Calculated properties

DFT-LDA run on BiCuOSe in P4/nmm finished: speed of sound for longitudinal waves = 3.96 km/s, transverse elastic wave velocity = 2.02 km/s, Debye temperature θD = 264 K [experiment: longitudinal speed of sound 3290 m/s (298 K), transverse speed of sound 1900 m/s, Debye temperature 243 K (polycrystal, from elastic constants, from ultrasonic speeds of sound)]
BEEF-vdW run on ZnO finished: speed of sound for longitudinal waves = 5.78 km/s, transverse elastic wave velocity = 2.82 km/s, Debye temperature θD = 405 K [experiment: longitudinal speed of sound 6400 m/s (hexagonal, point group 6mm, single crystal, extensional mode), transverse speed of sound 2945 m/s (wurtzite), Debye temperature 414 K (calorimetric, T→0 limit from published cryogenic heat capacities)]